Simulation summary

compound; symmetry; measured; functional; result
Rb2CuTi2F12; C2/m; -; r2SCAN+U; computed minimum vertical gap between the valence and conduction bands 1.53 eV
PaO2Br; Cmcm; -; HSE06; computed minimum vertical gap between the valence and conduction bands 3.89 eV
Bi2SiO5; Aem2; -; HSE06; computed minimum vertical gap between the valence and conduction bands 3.70 eV
LiY2CuTe4; R3m; -; HSE06; computed minimum vertical gap between the valence and conduction bands 2.04 eV
BeP2O4F4; P41212; -; HSE06; computed minimum vertical gap between the valence and conduction bands 8.29 eV
KCuThS3; Cmcm; band gap = 2.95 eV (optical measurement); HSEsol; "computed minimum vertical gap between the valence and conduction bands 3.00 eV; ρ_calc 4.88 g/cc; ΔE vs. competing phases -20 meV/atom"
NaAgO; I4/mmm; -; HSE06; computed minimum vertical gap between the valence and conduction bands 2.61 eV
Sr2CaSnSe4; P4/mmm; -; HSE06; computed minimum vertical gap between the valence and conduction bands 0.75 eV